First-principles data

tetragonal MgNb2O6 (100) surface (No. 113), 9.5 Å thin film by DFT-PBEsol -> calculated VBM–CBM gap 3.0 eV [experiment: bulk MgNb2O6 (Pbcn): optical gap 4.2 eV (single crystal, 15 K, optical absorption edge)]
rhombohedral InScNP (11-20) surface (No. 160), 7.5 Å thin film by DFT-HSE06 -> calculated VBM–CBM gap 2.0 eV